Simulation summary

* LiBPbO$_4$ (I$\bar{4}$, no. 82): GGA-PBE elastic tensor component C$_{13}$ 55.08 GPa, elastic tensor component C$_{33}$ 91.48 GPa, elastic tensor component C$_{44}$ 40.23 GPa, Poisson's ratio (Voigt–Reuss–Hill average) 0.295, longitudinal wave velocity of the polycrystalline aggregate 4.562 km/s, shear sound speed (polycrystalline) 2.459 km/s
* Sr3ZrTi2O9 (P-3m1): WC elastic tensor component C$_{13}$ 111.2 GPa, elastic tensor component C$_{33}$ 302.6 GPa, elastic tensor component C$_{44}$ 119.2 GPa
* TiH2 (I4/mmm), on the lattice of ZrH2: GGA-PBEsol elastic tensor component C$_{13}$ 14.24 GPa, elastic tensor component C$_{33}$ 96.96 GPa, elastic tensor component C$_{44}$ 23.18 GPa, Poisson's ratio (Voigt–Reuss–Hill average) 0.226, longitudinal wave velocity of the polycrystalline aggregate 5.320 km/s, shear sound speed (polycrystalline) 3.167 km/s
* NbTaC2 (P4/mmm): GGA-PBEsol elastic tensor component C$_{13}$ 132.1 GPa, elastic tensor component C$_{33}$ 740.2 GPa, elastic tensor component C$_{44}$ 178.0 GPa, Poisson's ratio (Voigt–Reuss–Hill average) 0.223, longitudinal wave velocity of the polycrystalline aggregate 7.514 km/s, shear sound speed (polycrystalline) 4.486 km/s
* YInN2 (R-3m): GGA-PBE elastic tensor component C$_{13}$ 75.80 GPa, elastic tensor component C$_{33}$ 281.4 GPa, elastic tensor component C$_{44}$ 59.97 GPa, Poisson's ratio (Voigt–Reuss–Hill average) 0.286, longitudinal wave velocity of the polycrystalline aggregate 6.065 km/s, shear sound speed (polycrystalline) 3.321 km/s
* Tl$_2$FBr (P4/mmm, no. 123): GGA-PBEsol elastic tensor component C$_{13}$ 10.79 GPa, elastic tensor component C$_{33}$ 50.20 GPa, elastic tensor component C$_{44}$ 2.88 GPa
* silver(I,III) oxide (P4$_2$/mmc, no. 131): GGA-PBEsol elastic tensor component C$_{13}$ 120.1 GPa, elastic tensor component C$_{33}$ 225.5 GPa, elastic tensor component C$_{44}$ 5.12 GPa, Poisson's ratio (Voigt–Reuss–Hill average) 0.459, longitudinal wave velocity of the polycrystalline aggregate 4.347 km/s, shear sound speed (polycrystalline) 1.204 km/s
* LiNaS$_2$ (P6$_3$/mmc, no. 194): GGA-PBEsol elastic tensor component C$_{13}$ 15.71 GPa, elastic tensor component C$_{33}$ 61.65 GPa, elastic tensor component C$_{44}$ 3.02 GPa
* Ag$_2$Li (P$\bar{3}$m1, no. 164): optB88-vdW elastic tensor component C$_{13}$ 31.98 GPa, elastic tensor component C$_{33}$ 97.00 GPa, elastic tensor component C$_{44}$ 16.70 GPa, Poisson's ratio (Voigt–Reuss–Hill average) 0.344, longitudinal wave velocity of the polycrystalline aggregate 3.499 km/s, shear sound speed (polycrystalline) 1.708 km/s
* Zn$_2$Cd$_2$S$_3$Se (P3m1, no. 156): GGA-PBEsol elastic tensor component C$_{13}$ 44.81 GPa, elastic tensor component C$_{33}$ 119.2 GPa, elastic tensor component C$_{44}$ 18.22 GPa, Poisson's ratio (Voigt–Reuss–Hill average) 0.348, longitudinal wave velocity of the polycrystalline aggregate 4.418 km/s, shear sound speed (polycrystalline) 2.134 km/s
* Al$_2$AsSb (R3m, no. 160): DFT-LDA elastic tensor component C$_{13}$ 34.61 GPa, elastic tensor component C$_{33}$ 125.1 GPa, elastic tensor component C$_{44}$ 29.92 GPa
* ZrSeTe (P3m1): PBE+D3(BJ) elastic tensor component C$_{13}$ 12.68 GPa, elastic tensor component C$_{33}$ 51.27 GPa, elastic tensor component C$_{44}$ 17.98 GPa, Poisson's ratio (Voigt–Reuss–Hill average) 0.205
* YSiGeNbS$_8$ (I$\bar{4}$m2, no. 119): DFT-LDA elastic tensor component C$_{13}$ 59.57 GPa, elastic tensor component C$_{33}$ 220.4 GPa, elastic tensor component C$_{44}$ 35.84 GPa, Poisson's ratio (Voigt–Reuss–Hill average) 0.323, longitudinal wave velocity of the polycrystalline aggregate 6.189 km/s, shear sound speed (polycrystalline) 3.167 km/s
* Sc$_2$Ge$_2$Te$_5$ (P$\bar{3}$m1, no. 164): rVV10 elastic tensor component C$_{13}$ 20.48 GPa, elastic tensor component C$_{33}$ 54.94 GPa, elastic tensor component C$_{44}$ 16.94 GPa, Poisson's ratio (Voigt–Reuss–Hill average) 0.258
* Zn$_2$CdMgTe$_4$ (P3m1, no. 156): GGA-PBE elastic tensor component C$_{13}$ 22.84 GPa, elastic tensor component C$_{33}$ 74.30 GPa, elastic tensor component C$_{44}$ 12.87 GPa, Poisson's ratio (Voigt–Reuss–Hill average) 0.317, longitudinal wave velocity of the polycrystalline aggregate 3.434 km/s, shear sound speed (polycrystalline) 1.778 km/s
* AlBPSb (R3m, no. 160): GGA-PBE elastic tensor component C$_{13}$ 34.55 GPa, elastic tensor component C$_{33}$ 198.0 GPa, elastic tensor component C$_{44}$ 46.35 GPa, Poisson's ratio (Voigt–Reuss–Hill average) 0.222, calculated Vickers hardness (empirical relation) 8.775 GPa, longitudinal wave velocity of the polycrystalline aggregate 6.387 km/s
* In$_2$PAs (R3m, no. 160): r2SCAN+D3(BJ) elastic tensor component C$_{13}$ 36.80 GPa, elastic tensor component C$_{33}$ 122.3 GPa, elastic tensor component C$_{44}$ 27.56 GPa, Poisson's ratio (Voigt–Reuss–Hill average) 0.291, calculated Vickers hardness (empirical relation) 4.772 GPa, longitudinal wave velocity of the polycrystalline aggregate 4.536 km/s
* zirconium ditelluride (P$\bar{3}$m1, no. 164), at 3 GPa: PBE+D3(BJ) elastic tensor component C$_{13}$ 32.48 GPa, elastic tensor component C$_{33}$ 109.4 GPa, elastic tensor component C$_{44}$ 41.04 GPa, Poisson's ratio (Voigt–Reuss–Hill average) 0.232
* 2H-tungsten diselenide: GFN1-xTB (tight binding) elastic tensor component C$_{13}$ 11.90 GPa, elastic tensor component C$_{33}$ 77.22 GPa, elastic tensor component C$_{44}$ 17.50 GPa, Poisson's ratio (Voigt–Reuss–Hill average) 0.207 [lab value: WSe2 (2H, P63/mmc): C33 = 52.1 GPa (few layers, 300 K, Raman spectroscopy with linear chain analysis), C44 = 18.6 GPa (few layers, 300 K, Raman spectroscopy with linear chain analysis)]
* ZrCaSb$_2$ (R$\bar{3}$m, no. 166): BLYP elastic tensor component C$_{13}$ 35.90 GPa, elastic tensor component C$_{33}$ 78.39 GPa, elastic tensor component C$_{44}$ 36.43 GPa, Poisson's ratio (Voigt–Reuss–Hill average) 0.261, longitudinal wave velocity of the polycrystalline aggregate 4.124 km/s, shear sound speed (polycrystalline) 2.345 km/s
* Be$_3$CdS$_3$Se (P3m1, no. 156): GGA-PBEsol elastic tensor component C$_{13}$ 42.77 GPa, elastic tensor component C$_{33}$ 190.5 GPa, elastic tensor component C$_{44}$ 32.33 GPa, Poisson's ratio (Voigt–Reuss–Hill average) 0.280, longitudinal wave velocity of the polycrystalline aggregate 5.900 km/s, shear sound speed (polycrystalline) 3.264 km/s
* CSi5N8 (I-4): GFN1-xTB (tight binding) elastic tensor component C$_{13}$ 179.7 GPa, elastic tensor component C$_{33}$ 361.8 GPa, elastic tensor component C$_{44}$ 137.1 GPa, Poisson's ratio (Voigt–Reuss–Hill average) 0.296, calculated Vickers hardness (empirical relation) 17.18 GPa, longitudinal wave velocity of the polycrystalline aggregate 10.88 km/s
* Ga$_2$TeSe (P6$_3$mc, no. 186): PBE+D3(BJ) elastic tensor component C$_{13}$ 11.16 GPa, elastic tensor component C$_{33}$ 37.55 GPa, elastic tensor component C$_{44}$ 9.13 GPa, Poisson's ratio (Voigt–Reuss–Hill average) 0.254
* Al$_3$YLa$_2$O$_9$ (P$\bar{3}$m1, no. 164): GGA-PBE elastic tensor component C$_{13}$ 94.26 GPa, elastic tensor component C$_{33}$ 391.1 GPa, elastic tensor component C$_{44}$ 93.60 GPa, Poisson's ratio (Voigt–Reuss–Hill average) 0.247, longitudinal wave velocity of the polycrystalline aggregate 7.614 km/s, shear sound speed (polycrystalline) 4.412 km/s